Calculated properties

ScBN₂ (Pna2₁, no. 33)
functional: PET-OMAD-S (machine-learned potential)
remark: without LO-TO splitting
maximum zone-center phonon frequency (no LO-TO splitting): 938 cm⁻¹

AgMgAuSn (F-43m, no. 216)
functional: DFT (PBEsol)
DOS within ~0.2 eV of EF: 0.307 states/eV per atom
average band velocity magnitude at EF: 8.836 10⁵ m/s

TiSnSi₂O₈ (Immm, no. 71)
functional: DFT (PBEsol)
hole eff. mass (directional harmonic avg.): 1.603 m_e
arithmetic mean of the Voigt and Reuss shear moduli: 136.9 GPa
E_Hill: 346.9 GPa
isotropic Poisson ratio (VRH): 0.267
longitudinal sound velocity vl (polycrystalline): 9.198 km s⁻¹

Mn₆PbGaC₂ (P4/mmm, no. 123)
functional: revPBE
DOS within ~0.2 eV of EF: 0.755 states/eV per atom
spin polarization near the Fermi level: -39.44 %
highest spin moment of any atom: 2.406 μ_B

NdMn₂Si₂ (I4/mmm, no. 139), +0.75% uniaxial strain along [110]
functional: DFT (PBEsol)
magnetic moment: 1.31 μB per atom
experimental value: unstrained NdMn2Si2 (ThCr2Si2 type, I4/mmm): saturation moment per atom 1.03 μB (powder, 4.2 K, at 20 kOe, Faraday method)

CsKTe (F-43m, no. 216), on the lattice of CsKSe
functional: DFT (PBEsol)
average nearest-neighbor distance ⟨dNN⟩: 3.473 Å
average distance from the Te site to its 8 nearest neighbors: 3.473 Å

CuGaBr₄, 2D slab, +2% biaxial strain in its plane
functional: DFT (PBEsol)
calculated E_gap: 0.51 eV

LiInSe₂ (P3m1, no. 156)
functional: r2SCAN meta-GGA
ΔHf: -0.97 eV per atom

ScLuAl₂O₆ (Pmma, no. 51)
functional: PET-OMAD-S (machine-learned potential)
volume per atom: 9.7 Å³/atom

B1 YN, +1.6% uniaxial strain along [110], other dimensions held
functional: GW (G0W0@PBE)
calculated Eg^dir: 0.974 eV
experimental value: unstrained YN (Fm-3m): smallest direct gap 1.45 eV (powder, optical absorption edge)

ThCr2Si2-type LaCo₂P₂
functional: DFT (PBE)
DOS within ~0.2 eV of EF: 0.836 states/eV per atom

orthorhombic perovskite BaPbO₃
functional: DFT (PBEsol)
D_calc: 8.330 g/cc
average nearest-neighbor distance ⟨dNN⟩: 2.270 Å
unit-cell edge length a: 6.020 Å
b-axis length: 8.512 Å
c-axis length: 6.109 Å
average distance from the Pb site to its 6 nearest neighbors: 2.170 Å
experimental value: a = 6.02, b = 6.063, c = 8.501 Å (orthorhombic distorted perovskite, ceramic, 300 K, Ibmm setting, X-ray powder diffraction, on the paper's own axes); BaPbO3 (perovskite type): density 8.352 g/cm³ (X-ray cell volume)

NbGeSb (P4/nmm, no. 129), +3% uniaxial strain along [110]
functional: r2SCAN+rVV10
DOS within ~0.2 eV of EF: 0.250 states/eV per atom

SnMgO2 (P4mm), at 4 GPa
functional: rev-vdW-DF2
volume per atom: 14.7 Å³/atom

AlBP₂, 2D slab
functional: HSE06@PBE
calculated Eg^dir: 2.479 eV

ordered Ga₀.₅Al₀.₅N (Pmc2₁, no. 26)
functional: DFT-LDA
hole eff. mass (directional harmonic avg.): 0.607 m_e

TiGa₃ (Pm-3m, no. 221)
functional: DFT-LDA
DOS within ~0.2 eV of EF: 0.569 states/eV per atom

Ga₃P₂As (P3m1, no. 156), +1.6% biaxial strain in the (0001) plane, other dimensions held
functional: CHGNet 0.3.0+D3(BJ) (machine-learned potential)
energy difference ΔE with respect to the unstrained lattice: 5.913 meV atom⁻¹
average in-plane normal stress (+ tensile, − compressive): 2.600 GPa

TaZrC₂ (R-3m, no. 166), on the lattice of TaNbC2
functional: DFT (PBEsol)
lowest zone-center optical phonon frequency (negative if imaginary): 180.7 cm⁻¹

β-GaAlO₃, +3% uniaxial strain along [010]
functional: DFT (PBEsol)
calculated Eg^dir: 2.919 eV
experimental value: GaAlO3 (alloy, R-3c): band gap 6.45 eV (film, XPS energy-loss onset)

ordered Si₀.₅Ge₀.₅ (Cm, no. 8)
functional: DFT-LDA
calculated Eg^dir: 0.895 eV

In₃Se₂S (Cm, no. 8), -1.5% biaxial strain in the (001) plane
functional: PBE+D3(BJ)
hole eff. mass (directional harmonic avg.): 0.211 m_e
energy difference ΔE with respect to the unstrained lattice: 3.320 meV atom⁻¹
average in-plane normal stress (+ tensile, − compressive): -1.256 GPa

Ba₂SrTi₃O₉ (P-3m1, no. 164)
functional: DFT (PBEsol)
lowest zone-center optical phonon frequency (negative if imaginary): -151.1 cm⁻¹
mean high-frequency relative permittivity: 6.596
isotropically averaged refractive index n(λ → ∞): 2.568

InGaAlP₃ (P3m1, no. 156), +2% biaxial strain in the (10-10) plane
functional: DFT (PBE)
calculated Eg^dir: 1.046 eV